Simulation summary

Within PET-OMat-S (machine-learned potential), Co2Os (C2/c, #15) is found to have an average volume per atom of 12 Å3/atom.
Within rigid-ion Morse (force field), GeO2 (R32, #155) is found to have an average volume per atom of 20 Å3/atom. When GeO2 (P42/mnm) is measured, the volume is 9.22 Å³/atom (diffraction).
ordered Ge0.5Si0.5O2 (Cc, #9) was studied in MACE-MPA-0 (machine-learned potential), where its average volume per atom equals 16 Å3/atom.
Within LDA, GeSi2C2Sn (P3m1) is found to have an average volume per atom of 15 Å3/atom.
Au2O3 (Fdd2, #43) was studied in PW91, where its average volume per atom equals 14 Å3/atom. In experiments on it, the volume is 12.95 Å³/atom (diffraction).
Within GGA-PBEsol, Mo is found to have an average volume per atom of 15 Å3/atom. Measurements on Mo (Im-3m) find a volume of 15.58 Å³/atom (diffraction).
Within CHGNet 0.3.0 (machine-learned potential), rock-salt ScN (Fm-3m) is found to have an average volume per atom of 12 Å3/atom. Experimentally, it has a volume of 11.46 Å³/atom (diffraction).
rock salt LuN was studied in PET-MAD-S 1.6 (machine-learned potential), where its average volume per atom equals 13 Å3/atom. In the lab, it shows a volume of 13.53 Å³/atom (diffraction).
Within GGA-PBE, Ti2AlSi2Ge (C2, #5) is found to have an average volume per atom of 15 Å3/atom.
Within LDA, β-Sn (I41/amd) is found to have an average volume per atom of 26 Å3/atom. In the lab, it shows a volume of 27.05 Å³/atom (diffraction).
Within MACE-MPA-0+D3(BJ) (machine-learned potential), Na2BiNbO6 (Fm-3m, #225) is found to have an average volume per atom of 14 Å3/atom.
Ta2TiVSe8 (C2/m, #12) was studied in PET-OMat-S (machine-learned potential), where its average volume per atom equals 22 Å3/atom.
Within PET-MAD-S 1.6 (machine-learned potential), ordered ZrSe0.75S1.25 (P1, #1) is found to have an average volume per atom of 22 Å3/atom.
TiTaSi4 (P2/c, #13) was studied in PET-OMAD-S (machine-learned potential), where its average volume per atom equals 14 Å3/atom.
Within r2SCAN+rVV10, WSSe (Pm, #6) is found to have an average volume per atom of 19 Å3/atom.
Within GGA-PBE, Ta2CuAl (Pmmm) is found to have an average volume per atom of 16 Å3/atom.
ordered Hf0.25Zr0.25Ti0.5Ge0.5Si1.5 (C2, #5) was studied in r²SCAN, where its average volume per atom equals 16 Å3/atom.
InGaO3 (R32, #155) was studied in GGA-PBEsol, where its average volume per atom equals 11 Å3/atom. As measured, InGaO3 (P63/mmc) has a volume of 11.42 Å³/atom (diffraction).
Within GGA-PBEsol, RbYCdAs2 (Cmc21) is found to have an average volume per atom of 27 Å3/atom.
Within r²SCAN, BaCl2 (Pnma, #62) is found to have an average volume per atom of 30 Å3/atom. When it is measured, the volume is 29.24 Å³/atom (diffraction).
Within GGA-PBE, NbN (Fm-3m) is found to have an average volume per atom of 11 Å3/atom. Experiment gives it a volume of 10.47 Å³/atom (diffraction).
ordered Mg0.5Cd0.5Se (P3m1, #156) was studied in GGA-PBE, where its average volume per atom equals 28 Å3/atom.
LiMg2Ga (Fm-3m, #225) was studied in revTPSS, where its average volume per atom equals 18 Å3/atom. Experimentally, it has a volume of 17.72 Å³/atom (diffraction).
TiO2 (P6222) was studied in SevenNet-0 (machine-learned potential), where its average volume per atom equals 20 Å3/atom. In the lab, TiO2 (P42/mnm) shows a volume of 10.39 Å³/atom (300 K, diffraction).
Within SevenNet-l3i5 (machine-learned potential), CoNiB2 (P2_1/m, #11) is found to have an average volume per atom of 8 Å3/atom.
Within r²SCAN, HgInGaSe4 (C2, #5) is found to have an average volume per atom of 28 Å3/atom.
Within PBE+D3(BJ), ordered Cd0.375Zn0.625S (Pm, #6) is found to have an average volume per atom of 21 Å3/atom.
ordered Sc0.5In0.5N (C2/m, #12) was studied in GGA-PBEsol, where its average volume per atom equals 12 Å3/atom.
Within PET-OMat-S (machine-learned potential), ordered Al0.625In0.125Ga0.25P0.25As0.75 (Pm, #6) is found to have an average volume per atom of 24 Å3/atom.
HfSi2N4 (R3m) was studied in GFN1-xTB (tight binding), where its average volume per atom equals 10 Å3/atom.
CaFCl (P6_3/mmc, #194) was studied in SevenNet-0 (machine-learned potential), where its average volume per atom equals 18 Å3/atom. Experiment gives CaFCl (P4/nmm) a volume of 17.23 Å³/atom (diffraction).
ordered Mg0.5Cd1.5PbO4 (R-3m, #166) was studied in MACE-MPA-0 (machine-learned potential), where its average volume per atom equals 14 Å3/atom.